DFT results

Ga3PSb2 (C2221) was studied in LDA, where its atomic volume equals 24.7 Å³/atom.
Within rVV10, PdTe2 (palladium ditelluride) (Pa-3, No. 205) is found to have a softest optical mode frequency at q = 0 (negative if unstable) of 56.20 cm^-1.
rock-salt lanthanum nitride was studied in MACE-MPA-0 (machine-learned potential), where its VRH shear modulus G equals 61.67 GPa, its VRH Young's modulus equals 158.7 GPa, its single-crystal elastic constant C11 equals 194.0 GPa, its single-crystal elastic constant C12 equals 88.95 GPa, its single-crystal elastic constant C44 equals 68.64 GPa and its polycrystalline Poisson's ratio ν (Hill average) equals 0.287.
Within PBE0@PBE, InAl3As4 (Amm2) (-1.5% biaxial strain in the (010) plane) is found to have a computed lowest direct bandgap of 2.436 eV.
A freestanding sheet of HfS2 (hafnium disulfide) was studied in HSEsol, where its computed lowest direct bandgap equals 2.930 eV.
Within PBE, O8Si2SnTi (Pm, No. 6) is found to have an enthalpy of formation of -2.28 eV per atom.
YTaO4 (I-4m2) was studied in PBE, where its lattice parameter a equals 4.017 Å, its c equals 11.15 Å, its mass density equals 6.162 g/cm³ and its ⟨dNN⟩ equals 2.028 Å. When YTaO4 (phase not stated) is measured, the density is 7.5 g/cm³ (Nb-activated phosphor).
Within PBE, CuNi3 (I4/mmm, No. 139) (+3% uniaxial strain along [110], other dimensions held) is found to have a net magnetization of 0.40 μ_B/atom.
Within PW91, theta-CuGa2 (P4/mmm) (-2.25% biaxial strain in the (001) plane) is found to have an electronic DOS in a window of about ±0.2 eV centered on the Fermi energy of 0.255 states/eV per atom and a mean Fermi velocity ⟨vF⟩ of 11.04 10⁵ m/s.
Within PBEsol, FeNi (Pm-3m) is found to have an electronic DOS in a window of about ±0.2 eV centered on the Fermi energy of 1.589 states/eV per atom, a mean Fermi velocity ⟨vF⟩ of 2.628 10⁵ m/s, a spin polarisation in the vicinity of the Fermi level of -78.73 % and a largest local magnetic moment (spin contribution) of 2.753 μ_B. Experimentally, FeNi (alloy, Fm-3m) has an ordered moment of 2.6 μB (for Fe, neutron diffuse scattering).
Within PBEsol, a freestanding sheet of LaTe3 (lanthanum tritelluride) (remark: doubtful) is found to have an electronic DOS in a window of about ±0.2 eV centered on the Fermi energy of 0.240 states/eV per atom.
Within PBEsol, a freestanding sheet of HfSSe (+0.5% biaxial strain in its plane) (remark: doubtful) is found to have a conduction band minimum below the vacuum level of 5.01 eV.